Formula, Space group, System, Functional, Remark, Result, expt.
Cs2AgBiF6, Fm-3m, -, DFT (r2SCAN), -, calculated widest gap near the Fermi level 3.115 eV; calculated gap between filled and empty levels 3.115 eV, -
Al4P3Sb, P1, -, HSE06@PBE, -, calculated widest gap near the Fermi level 1.312 eV; calculated gap between filled and empty levels 1.312 eV, -
delafossite LuAgO2, -, "point defect Na_{Ag}, 1 in 7", DFT-PBEsol, -, calculated widest gap near the Fermi level 2.264 eV; calculated gap between filled and empty levels 2.264 eV, -
SbSeI (antimony selenoiodide), Pnma, "point defect Te_{I}, 1 in 8", DFT (LDA), -, calculated widest gap near the Fermi level 0.845 eV; calculated gap between filled and empty levels 0.000 eV, undoped SbSeI (Pnma): band gap 1.71 eV
Ba2ZrSnO6, Fm-3m, "point defect Sn_{Zr}^{0}, 40-atom cell", B3LYP, -, calculated widest gap near the Fermi level 4.468 eV; calculated gap between filled and empty levels 4.468 eV, "undoped BaZr0.5Sn0.5O3 (alloy, Pm-3m): band gap 4.2 eV (UV-vis diffuse reflectance at room temperature)"
Zr4N4Cl3Br, -, "point defect V_{Cl}^{0} (site 1 of 2) in a sheet, 36-atom cell", DFT-PBEsol, "doubtful: the moment doesn't fit the electron count, so bands are partly filled on this k-mesh", calculated widest gap near the Fermi level 1.783 eV; calculated gap between filled and empty levels 0.000 eV, -
Ge2SSe, -, "point defect Sb_{S} (site 1 of 2) in a sheet, 25% Sb", HSEsol, -, calculated widest gap near the Fermi level 0.903 eV; calculated gap between filled and empty levels 0.000 eV, -
KTlI2, P4/mmm, "point defect K_{Tl}^{0}, 32-atom cell", DFT-PBE, -, calculated widest gap near the Fermi level 2.639 eV; calculated gap between filled and empty levels 2.639 eV, -
In2TeSe, P1, "point defect V_{Te}^{0} (site 1 of 4), 32-atom cell", PBE0@PBE, -, calculated widest gap near the Fermi level 1.641 eV; calculated gap between filled and empty levels 1.641 eV, -
WSSe, -, "Cr substituting for W in a sheet, 8.33% Cr", GFN1-xTB (tight binding), -, calculated widest gap near the Fermi level 1.261 eV; calculated gap between filled and empty levels 1.261 eV, -
In3GaN4, P3m1, "point defect V_{Ga}^{0}, 32-atom cell", PBE0, -, calculated widest gap near the Fermi level 1.716 eV; calculated gap between filled and empty levels 1.716 eV; net spin moment of the cell 3 μB; largest spin moment on one atom 0.587 μB, -
ilmenite-type magnesium metastannate, -, "point defect Al_{Sn}, 25% Al", r²SCAN+D3(BJ)-ATM, -, calculated widest gap near the Fermi level 3.753 eV; calculated gap between filled and empty levels 0.000 eV, "MgSnO3 (phase not stated): optical gap 3.38 eV (film, direct allowed, spray-deposited from 1:1 Mg:Sn solution, annealed at 500 C, Tauc plot)"
InGaMgO4, R3m, "Pb substituting for In, 1 in 4", hybrid DFT (HSE06), "doubtful: the moment doesn't fit the electron count, so bands are partly filled on this k-mesh", calculated widest gap near the Fermi level 1.830 eV; calculated gap between filled and empty levels 0.000 eV; net spin moment of the cell 0.501 μB; largest spin moment on one atom 0.090 μB, -
Mo2SSe3, P-3m1, -, HSE06@PBE, -, calculated widest gap near the Fermi level 0.935 eV; calculated gap between filled and empty levels 0.935 eV, -
MgZn2O3, P3m1, -, HSEsol, -, calculated widest gap near the Fermi level 2.917 eV; calculated gap between filled and empty levels 2.917 eV, "MgZn2O3 (alloy, P63mc): band gap 3.99 eV (film, optical transmission)"
SnSiC2, P3m1, -, HSE06@PBE, -, calculated widest gap near the Fermi level 2.006 eV; calculated gap between filled and empty levels 2.006 eV, -